DFT results

* Ba4Mg2PtAuSn4 (Imm2): DFT (PBEsol) average volume per atom 31.7 Å³/atom
* Bi1 Mg3 N1 (Pm-3m), under an applied pressure of 5 GPa: PET-OMat-S+D3(BJ) (machine-learned potential) average volume per atom 15.8 Å³/atom
* rubidium lithium bromide RbLiBr2 (Immm), uniaxial strain ε = -0.75% along [100]: MACE-MPA-0 (machine-learned potential) average volume per atom 33.2 Å³/atom; vs measured: unstrained RbLiBr2 (Cmcm): volume = 31.56 Å³/atom (diffraction)
* indium aluminum arsenide In3AlAs4 (Pmm2): MACE-MPA-0 (machine-learned potential) average volume per atom 27.9 Å³/atom